Compound & Symmetry & Case & expt. & Functional & Result \\
\hline
TlSbF$_{4}$ & C2, #5 & -2% biaxial strain parallel to (001) & unstrained TlSbF4 (P21/c): volume = 18.04 Å³/atom (diffraction) & MACE-MPA-0 (machine-learned potential) & volume 23 Å³/atom \\
LaCu$_{2}$Al & P6$_{3}$/mmc, #194 & - & - & PBEsol & lowest optical phonon at the zone centre (negative if imaginary) 49.31 cm⁻¹; resistivity from phonons at 300 K (in the basal plane) 40.31 μΩ cm; resistivity from phonons at 300 K (along c) 144.7 μΩ cm; electron-phonon coupling constant λ 0.892; electrons' mean free path at 300 K 3.768 nm \\
Al₄RuAgCo₄ & P2/m & - & - & PBEsol+SOC & density of states within about 0.4 eV of the Fermi level 0.901 states/eV per atom; largest spin moment on one atom 1.343 μB; largest orbital moment on one atom, in size 0.060 μB; energy of mixing from Co2AgAl2 and Co2RuAl2 in the R-3m structure 34.58 meV/atom \\
TiFe$_{2}$Cr & P4/mmm, #123 & - & - & PBEsol+SOC & net moment 0.5 μB/atom \\